- Cs2NaI3 (P-3m1): PET-MAD-S 1.6 (machine-learned potential) (remark: without LO-TO splitting) ω_max(Γ) 122 cm-1
- orthorhombic HfSiO4 (Cmmm, #65): DFT (PBEsol) (remark: without LO-TO splitting) ω_max(Γ) 853 cm-1 [observed: HfSiO4 (I41/amd): highest zone-centre phonon = 1022 cm⁻¹ (powder, Raman spectroscopy)]
- tetragonal Sr3HfTi2O9 (P4/mmm, #123): SevenNet-0 (machine-learned potential) (remark: without LO-TO splitting) ω_max(Γ) 760 cm-1
- tetragonal ordered Hf0.5Zr0.5O2 (P-4m2, #115), uniaxial strain ε = -2% along [001]: DFT (PBEsol) (remark: without LO-TO splitting) ω_max(Γ) 677 cm-1